orthorhombic Bi₄O₄Cl₃Br (space group Amm2, #38)
functional: HSE06
computed lowest direct band-gap energy E_dir: 3.446 eV

tetragonal bismuthyl chloride (space group P4/nmm, #129)
functional: r2SCAN+D4
computed lowest direct band-gap energy E_dir: 3.360 eV
experimental value: smallest direct gap = 3.5 eV (298 K, optical absorption)

rutile SnO2 (space group P42/mnm), (001) surface, 8.0 Å film
functional: HSE06@PBE
computed lowest direct band-gap energy E_dir: 2.183 eV
experimental value: bulk SnO2 (tetragonal, P42/mnm): band gap = 3.54 eV (300 K)

monoclinic KSbSe₂ (space group P2/c, #13), (001) face, film 12.5 angstroms in thickness
functional: PBE
computed lowest direct band-gap energy E_dir: 1.191 eV

orthorhombic PbSe (lead(II) selenide) (space group Cmcm, #63), freestanding sheet, 2 ML
functional: rev-vdW-DF2
computed lowest direct band-gap energy E_dir: 1.073 eV
experimental value: bulk PbSe (rocksalt, Fm-3m): smallest direct gap = 0.29 eV (300 K, direct)

trigonal Ga₂AlP₂As (space group P3m1, #156), (11-20) face, film 4.0 angstroms in thickness
functional: SCAN
computed lowest direct band-gap energy E_dir: 2.301 eV

monoclinic MgZnCl₄ (space group P2/m, #10)
functional: HSE06
computed lowest direct band-gap energy E_dir: 5.977 eV

cubic NaLiSe (space group F-43m, #216), (110) face, film 9.2 angstroms in thickness
functional: HSE06@PBE
remark: doubtful: the cells may differ in a second way, such as a distortion that only some of them made, so their differences needn't come from the stated change
computed lowest direct band-gap energy E_dir: 3.154 eV

chalcopyrite magnesium silicon arsenide (space group I-42d, #122)
functional: LDA
computed lowest direct band-gap energy E_dir: 1.079 eV
experimental value: optical gap = 1.83 eV (at an unstated temperature)

trigonal Mg₃P₂ (magnesium phosphide) (space group P-3m1, #164), (11-20) face, film 8.3 angstroms in thickness
functional: PBE0@PBE
computed lowest direct band-gap energy E_dir: 2.265 eV
experimental value: bulk Mg3P2 (Ia-3): band gap = 1.6 eV (approximate value)

PbF2 (space group Fm-3m), (111) surface, 10.2 Å film
functional: HSE06@PBE
computed lowest direct band-gap energy E_dir: 5.671 eV
experimental value: bulk PbF2 (Fm-3m): band gap = 5.84 eV (298 K, reflectance)

rhombohedral CdScInO₄ (space group R3m, #160), (11-20) face, film 3.5 angstroms in thickness
functional: r²SCAN
computed lowest direct band-gap energy E_dir: 2.413 eV

rhombohedral InGaSeTe (space group R3m, #160), freestanding sheet, 3 ML
functional: LDA
computed lowest direct band-gap energy E_dir: 0.634 eV

monoclinic GeHfO₄ (space group P2₁/m, #11), (010) face, film 3.9 angstroms in thickness
functional: HSE06@PBE
computed lowest direct band-gap energy E_dir: 6.304 eV

monoclinic BiSbTe₃ (space group C2/m, #12), freestanding sheet, 1-layer
functional: PBE+D3(BJ)
computed lowest direct band-gap energy E_dir: 1.066 eV

monoclinic SiO₂ (silicon dioxide) (space group P2₁, #4)
functional: PBE0@PBE
computed lowest direct band-gap energy E_dir: 8.283 eV
experimental value: SiO2 (P42/mnm): optical gap = 8.75 eV (single crystal, 290 K, optical absorption threshold)